Simulation summary

Q: What does PBE give for CuPt-ordered In$_{0.5}$Ga$_{0.5}$Sb (space group R3m)?
A: The average volume per atom is 33.3 Å3/atom.

Experimentally, BaCO3 (Pnma) has a volume of 15.23 Å³/atom (298 K, diffraction).
Q: What does PET-MAD-S 1.6 (machine-learned potential) give for calcite-type BaCO$_{3}$?
A: The average volume per atom is 17.0 Å3/atom.

Q: What does WC give for KNaGeAs2 (space group Ima2) (-0.5% biaxial strain in the (001) plane)?
A: The average volume per atom is 28.1 Å3/atom.

Q: What does LDA give for gallium aluminum oxide (GaAlO$_{3}$) (space group R3c) ((0001) plane strained biaxially by -0.5%)?
A: The average volume per atom is 8.8 Å3/atom.

Q: What does PBE give for Na2LiCo3O6 (space group C2/m) (-3% biaxial strain in the (001) plane)?
A: The average volume per atom is 8.9 Å3/atom.

Measurements on InS (Pnnm) find a volume of 23.29 Å³/atom (diffraction).
Task: estimate the LDA result for indium sulfide (InS) (space group R3m).
Answer: average volume per atom 24.9 Å3/atom

Task: estimate the PBE result for BiNb2SbS4 (space group P-3m1).
Answer: average volume per atom 21.6 Å3/atom

Q: What does PBE give for ZnNiPCl (space group I-4m2) (at 3 GPa)?
A: The average volume per atom is 16.5 Å3/atom.

Q: What does PET-OMat-S (machine-learned potential) give for molybdenum zirconium nitride (Mo$_{3}$Zr$_{2}$N$_{5}$) (space group R$\bar{3}$m)?
A: The average volume per atom is 10.9 Å3/atom.

Q: What does PBE give for chromium titanium zirconium nitride (CrTiZrN$_{3}$) (space group Imm2)?
A: The average volume per atom is 10.3 Å3/atom.

Task: estimate the PBE result for intermetallic TaNiAl$_{2}$ (space group I$\bar{4}$m2) (+2% axial strain in the [110] direction).
Answer: average volume per atom 15.0 Å3/atom

In the lab, Mo (Im-3m) shows a volume of 15.59 Å³/atom (diffraction).
Q: What does PBEsol give for hcp Mo?
A: The average volume per atom is 15.6 Å3/atom.

Q: What does PET-OMat-S (machine-learned potential) give for HfSi$_{3}$O$_{8}$ (space group P2) ((001) plane strained biaxially by -1.5%)?
A: The average volume per atom is 8.7 Å3/atom.

Q: What does MACE-MPA-0 (machine-learned potential) give for ordered Sn$_{0.5}$Si$_{0.5}$O$_{2}$ (space group Pmn2$_{1}$)?
A: The average volume per atom is 10.2 Å3/atom.

Q: What does SevenNet-l3i5 (machine-learned potential) give for LaAgO3 (space group R-3c) (started as R3c)?
A: The average volume per atom is 14.0 Å3/atom.

Task: estimate the r2SCAN result for Ga2PAs (space group Pmn21) (+2% biaxial strain in the (001) plane).
Answer: average volume per atom 21.9 Å3/atom

Task: estimate the MACE-MPA-0 (machine-learned potential) result for orthorhombic Cu2SeSO8 (space group Amm2).
Answer: average volume per atom 12.5 Å3/atom

Task: estimate the r2SCAN+rVV10 result for Mo$_{2}$Pt$_{2}$SeTe$_{7}$ (space group Pm).
Answer: average volume per atom 25.8 Å3/atom

As measured, GaMn3C (Pm-3m) has a volume of 11.83 Å³/atom (diffraction).
Q: What does PW91 give for antiperovskite GaMn$_{3}$C (FM spin arrangement) (remark: doubtful)?
A: The average volume per atom is 11.5 Å3/atom.

Experimentally, NaBr (Fm-3m) has a volume of 26.64 Å³/atom (diffraction).
Q: What does PBE+D3 give for rock-salt NaBr (space group Fm$\bar{3}$m)?
A: The average volume per atom is 26.3 Å3/atom.

Task: estimate the PET-OMat-S (machine-learned potential) result for ordered In$_{0.5}$Al$_{0.5}$P (space group R3m).
Answer: average volume per atom 23.5 Å3/atom

Experimentally, AgTe3 (R3m) has a volume of 28.44 Å³/atom (diffraction).
Q: What does PBEsol give for silver telluride (AgTe$_{3}$) (space group Im$\bar{3}$m)?
A: The average volume per atom is 27.2 Å3/atom.

In experiments on TiO2 (P42/mnm), the volume is 10.40 Å³/atom (diffraction).
Q: What does PBEsol give for titanium oxide (TiO$_{2}$) (space group P3$_{1}$21)?
A: The average volume per atom is 19.7 Å3/atom.

Q: What does r2SCAN give for cobalt zinc oxide (Co$_{3}$Zn$_{2}$O$_{8}$) (space group P6$_{3}$mc)?
A: The average volume per atom is 9.8 Å3/atom.

In experiments on SiC (P3m1), the volume is 10.35 Å³/atom (diffraction).
Task: estimate the EDIP (force field) result for 14H-SiC.
Answer: average volume per atom 10.4 Å3/atom

Measurements on IrSi (Pnma) find a volume of 13.99 Å³/atom (diffraction).
Q: What does PBE give for IrSi (space group Pm-3m)?
A: The average volume per atom is 13.6 Å3/atom.

Task: estimate the LDA result for rhombohedral Hg2AsBr (space group R3m).
Answer: average volume per atom 30.0 Å3/atom

Task: estimate the MACE-MPA-0 (machine-learned potential) result for intermetallic Ti$_{7}$Nb (space group Im$\bar{3}$m).
Answer: average volume per atom 17.1 Å3/atom

Q: What does PET-OMat-S (machine-learned potential) give for titanium osmium phosphide (TiOsP) (space group P$\bar{6}$2m) ((10$\bar{1}$0) plane strained biaxially by -2%)?
A: The average volume per atom is 13.7 Å3/atom.

Q: What does PET-OMAD-S (machine-learned potential) give for Sb$_{5}$As$_{3}$ (space group R3m)?
A: The average volume per atom is 26.4 Å3/atom.

Task: estimate the PET-OMAD-S (machine-learned potential) result for VTaC2 (space group R-3m) (+2% biaxial strain in the (10-10) plane).
Answer: average volume per atom 10.1 Å3/atom

As measured, NiSi (Pnma) has a volume of 12.15 Å³/atom (diffraction).
Q: What does PBE give for MnP-type NiSi?
A: The average volume per atom is 12.2 Å3/atom.